Calculated properties

formula & symmetry & case & theory & remark & result & experimental value \\
\hline
Y$_{2}$Ti$_{2}$O$_{5}$S$_{2}$ & I4/mmm, tetragonal & - & GGA-PBEsol & - & calculated E$_{g}$^dir 0.698 eV & band gap 1.9 eV (Ruddlesden-Popper type layered perovskite, tetragonal, powder, UV-vis diffuse reflectance spectroscopy) \\
In4AlSb5 & I-4m2 & (100) surface, 6.9 Å film & GGA-PBEsol & doubtful: the gap is so narrow that the bands may be crossed or inverted & calculated E$_{g}$^dir 0.463 eV & - \\
CsAlTe$_{2}$ & C2/c, monoclinic & - & HSE06 & - & calculated E$_{g}$^dir 3.103 eV; directionally averaged hole effective mass (harmonic mean) 0.963 m0 & - \\
Tl3In2I5 & C2/m & - & HSE06 & - & calculated E$_{g}$^dir 2.317 eV & - \\
AcAt$_{3}$ & P6$_{3}$/m, hexagonal & (0001) face, 7.4-Å-thick slab & sX-LDA & - & calculated E$_{g}$^dir 2.765 eV & - \\
LuYO$_{4}$ & - & thin film exposing the (010) face, ~7 Å thick, indexed on the ordered crystal's axes & HSE12 & - & calculated E$_{g}$^dir 4.455 eV & - \\
In$_{2}$AlSb$_{3}$ & Imm2, orthorhombic & (010) face, 6.8-Å-thick slab & HSE06@PBE & - & calculated E$_{g}$^dir 1.327 eV & - \\
GeS & P3m1, trigonal & 2D slab, 1 monolayer & EV93 & - & calculated E$_{g}$^dir 2.957 eV & bulk GeS (Pnma): smallest direct gap 1.6 eV (single crystal, room-temperature absorption) \\